DFT results

Formula & Symmetry & Case & experiment & Functional & Remark & Result \\
\hline
SnInNa2 & No. 194 & - & - & DFT-PBE & without LO-TO splitting & maximum zone-center phonon frequency (no LO-TO splitting) 162 cm^-1 \\
GaScAlN3 & No. 156 & - & - & DFT-PBE & - & calculated smallest direct gap 2.016 eV \\
Nb2ZrHfO8 & No. 115 & (001) biaxial strain, ε = +3% & - & DFT-PBE & doubtful & N(E) within ~0.4 eV of EF 0.500 states/eV per atom \\
GaInS3 & No. 8 & - & - & DFT (LDA) & - & cell parameter a 15.54 angstrom; lattice constant b 3.719 angstrom; lattice parameter c 7.221 angstrom; density 4.572 g/cm3; average distance from each atom to its closest neighbor 2.378 angstrom; conventional unit cell angle β 102.1 degrees \\
TaNbBa2O6 & No. 123 & - & - & DFT-PBE & - & density 7.649 g/cm3; average distance from each atom to its closest neighbor 2.216 angstrom; cell parameter a 4.118 angstrom; lattice parameter c 8.250 angstrom; average of the 6 shortest interatomic distances from the Nb site 2.072 angstrom \\
TiSe2O6 & No. 14 & (001) biaxial strain, ε = +0.8% & unstrained TiSe2O6 (P21/c): volume 13.75 Å³/atom (diffraction) & MACE-MPA-0 (machine-learned potential) & - & atomic volume 15 A^3/atom \\
AlCdTi4C2 & No. 187 & - & - & DFT-PBEsol & - & N(E) within ~0.2 eV of EF 0.537 states/eV per atom \\
AlInPSb & No. 160 & -1% [11-20] uniaxial strain & - & DFT-PBE & without LO-TO splitting & maximum zone-center phonon frequency (no LO-TO splitting) 398 cm^-1 \\
wurtzite GaAs & No. 186 & -2.25% [11-20] uniaxial strain & - & PET-MAD-S 1.6 (machine-learned potential) & - & lowest ω_opt(Γ) (< 0 if imaginary) 64.60 cm^-1 \\
fcc Au & - & - & volume 16.88 Å³/atom (293 K, diffraction) & DFT-PBE & - & atomic volume 18 A^3/atom \\
Mg3As2 & No. 164 & in the Mg3Sb2 lattice & unstrained Mg3As2 (cubic, Ia-3): band gap 2.6 eV & r2SCAN0 & - & calculated smallest direct gap 1.664 eV \\
TaGe & No. 216 & - & - & SCAN & without LO-TO splitting & maximum zone-center phonon frequency (no LO-TO splitting) 250 cm^-1 \\